First-principles data

When Ni (Fm-3m) is measured, the C12 is 147.3 GPa (fcc), the C44 is 125 GPa (cubic, single crystal, 298 K), the ordered moment is 0.6 μB (for Ni, reduced to saturation at 0 K), the Poisson's ratio is 0.31 (293 K), the longitudinal speed of sound is 6040 m/s (298 K) and the transverse speed of sound is 3 km/s (isotropic).
Q: What does DFT (PBE) give for gamma-nickel?
A: The C12 is 156.2 GPa, the C44 is 126.3 GPa, the largest atomic spin magnetic moment is 0.654 μ_B, the VRH Poisson's ratio is 0.295, the aggregate compressional wave velocity V<sub>P</sub> is 5.971 km s⁻¹ and the polycrystalline transverse sound velocity is 3.221 km s⁻¹.